{"formula": "orthorhombic YZn₂GaAl intermetallic", "sg": "Imm2", "xc": "DFT-PBEsol", "volume [Å³ per atom]": 17.6}
{"formula": "tetragonal Ti₂Au₂CuZnAl₂", "sg": "P-4m2", "xc": "PET-MAD-S 1.6 (machine-learned potential)", "volume [Å³ per atom]": 15.4}
{"formula": "hexagonal tantalum niobium carbide TaNb₂C₃", "sg": "P-62c", "xc": "TM", "remark": "doubtful: the cell and its end members may not have kept one structure", "energy of mixing from TaC and NbC in the P-62m structure [meV/atom]": -15.23}
{"formula": "monoclinic VTi₂Se₄Te₂", "sg": "C2/m", "xc": "rVV10", "volume [Å³ per atom]": 24.0}
{"formula": "rhombohedral zirconium tantalum oxide ZrTa₃O₆", "sg": "R-3", "xc": "DFT-r2SCAN", "mean electronic relative permittivity": 6.207, "long-wavelength refractive index (mean over directions)": 2.491}
{"formula": "NaLi4NBr2", "sg": "R-3m", "xc": "vdW-DF-C09", "remark": "doubtful: it includes the strain energy of another functional's geometry", "formation energy [eV per atom]": -1.19}
{"formula": "monoclinic gallium tantalum selenide GaTaSe₄", "sg": "P2/c", "xc": "DFT-HSE06", "volume [Å³ per atom]": 25.6}
{"formula": "Fe2Co3Pt", "sg": "P4mm", "xc": "GAM", "density of states within about 0.2 eV of the Fermi level [states/eV per atom]": 0.902, "spin polarisation near the Fermi level [%]": -70.61, "largest spin moment on one atom [μB]": 3.053}
{"formula": "Rb2ZrCl6", "sg": "R-3", "case": "+3.6% biaxial strain in the (11-20) plane, other dimensions held", "xc": "r2SCAN+D3(BJ)-ATM", "remark": "doubtful: a control may not isolate what it is meant to, or may not be quite as described", "energy relative to the unstrained cell [meV/atom]": 7.674, "mean in-plane stress, positive in tension [GPa]": 1.041}
{"formula": "cubic ZrNH", "sg": "F-43m", "xc": "MN15", "calculated smallest direct gap [eV]": 4.489}
{"formula": "orthorhombic bromine(I) chloride", "sg": "Cmcm", "case": "-1% (100) biaxial strain", "xc": "PBE0", "calculated band gap [eV]": 3.97}
{"formula": "cubic palladium aluminum antimonide PdAlSb", "sg": "F-43m", "xc": "DFT-HSE06", "remark": "without LO-TO splitting", "highest zone-center phonon [cm⁻¹]": 196}
{"formula": "monoclinic BaAgBiSeS₂", "sg": "Pm", "xc": "DFT-PBEsol", "shear modulus (Hill average) [GPa]": 22.33, "Young's modulus (Hill average) [GPa]": 57.31, "highest zone-centre vibration of the computed cell [cm⁻¹]": 245.1, "energy of mixing from BaAgBiSe3 and BaAgBiS3 in the P21/m structure [meV/atom]": 11.66, "Poisson's ratio (Hill average)": 0.283, "longitudinal speed of sound in a polycrystal [km/s]": 3.432}
{"formula": "La3CuAl3Si2", "sg": "P-62m", "xc": "DFT-r2SCAN", "volume [Å³ per atom]": 22.2}
{"formula": "rhombohedral ordered Ba₀.₂₅Ca₀.₇₅Ge₂", "sg": "R32", "xc": "DFT-PBEsol", "volume [Å³ per atom]": 24.3}
{"formula": "hexagonal GeHgSeTe", "sg": "P-6m2", "xc": "optB88-vdW", "density of states within about 0.2 eV of the Fermi level [states/eV per atom]": 0.067}
{"formula": "monoclinic Y₂O₂IBr", "sg": "C2/m", "xc": "rVV10", "hole mass (harmonic mean over directions) [m_e]": 0.791, "highest zone-centre vibration of the computed cell [cm⁻¹]": 494.4, "energy of mixing from YOBr and YOI in the R-3m structure [meV/atom]": -2.838}
{"formula": "tetragonal ordered Hf₀.₅Ti₀.₅Al", "sg": "P4/mmm", "xc": "MS-PBEl", "formation energy [eV per atom]": -0.39}
{"formula": "tetragonal SrNb₂Ir₂ intermetallic", "sg": "I4/mmm", "xc": "DFT-PBEsol", "formation energy [eV per atom]": -0.36}
{"formula": "orthorhombic tin lead germanide SnPbGe₂", "sg": "Pmc2₁", "case": "-1.6% (001) biaxial strain", "xc": "DFT-PBEsol", "volume [Å³ per atom]": 29.3}
{"formula": "trigonal In₃GaSbAs₃", "sg": "P3m1", "xc": "DFT-r2SCAN", "lowest optical phonon at the zone centre (negative if imaginary) [cm⁻¹]": 30.71}
{"formula": "B3 beryllium selenide", "case": "(111)-plane biaxial strain: +2.4%, cell clamped out of plane", "xc": "GFN1-xTB (tight binding)", "remark": "without LO-TO splitting", "highest zone-center phonon [cm⁻¹]": 534, "observed": "BeSe (F-43m): highest zone-centre phonon = 501 cm⁻¹ (film, Raman scattering)"}
{"formula": "trigonal CrTiSi₃C₅", "sg": "P3m1", "case": "-0.5% (0001) biaxial strain", "xc": "DFT (LDA)", "volume [Å³ per atom]": 10.7}
{"formula": "B3 aluminium arsenide", "case": "uniaxial [110] strain of -3%", "xc": "DFT-r2SCAN", "density [g/cm³]": 3.759, "mean distance to the nearest neighbour [Å]": 2.436, "shortest distance from As to its first shell of neighbours [Å]": 2.436, "longest distance from As to its first shell of neighbours [Å]": 2.456, "mean transverse strain [%]": 0.709, "observed": "unstrained AlAs (zincblende, F-43m): density = 3.76 g/cm³ (calculated from lattice parameter)"}
{"formula": "half-Heusler TiPdSn", "sg": "F-43m", "xc": "DFT-r2SCAN", "bulk modulus [GPa]": 131}
{"formula": "rhombohedral scandium sodium sulfide ScNaS₂", "sg": "R-3m", "xc": "DFT (LDA)", "calculated band gap [eV]": 1.22}
{"formula": "tetragonal tantalum palladium nickel germanide TaPdNi₂Ge₂", "sg": "P4mm", "xc": "DFT-PBEsol", "density of states within about 0.2 eV of the Fermi level [states/eV per atom]": 0.778, "spin polarisation near the Fermi level [%]": -5.44, "shear modulus (Hill average) [GPa]": 57.96, "Young's modulus (Hill average) [GPa]": 158.1, "elastic constant C11 [GPa]": 235.8, "elastic constant C12 [GPa]": 159.4}
{"formula": "tetragonal RbK₄CuO₂S", "sg": "P4/mmm", "xc": "r2SCAN+D3(BJ)", "calculated smallest direct gap [eV]": 1.572}
{"formula": "MgZrIrNi", "sg": "F-43m", "xc": "PBEsol+DMFT", "calculated band gap [eV]": 0.00}
{"formula": "trigonal CsRbLiRhBr₆", "sg": "P3m1", "xc": "DFT-r2SCAN", "static dielectric constant": 7.5}
{"formula": "Ti2Cu5Pd", "sg": "I4/mmm", "xc": "DFT-r2SCAN", "remark": "doubtful: the cell and its end members may not have kept one structure", "energy of mixing from TiPd3 and TiCu3 in the Pm-3m structure [meV/atom]": 11.02}
{"formula": "tetragonal lithium cobalt gallium oxide LiCo₂GaO₄", "sg": "I-42m", "xc": "TASK", "remark": "not the ground state", "hole mass (harmonic mean over directions) [m_e]": 2.191, "largest spin moment on one atom [μB]": 2.647}